First-principles data

α-VIr; r2SCAN+rVV10; lattice constant a 5.729 Å; lattice constant b 6.707 Å; lattice constant c 2.803 Å; vs experimental value: a = 5.791, b = 6.756, c = 2.796 Å (diffraction, on the paper's own axes)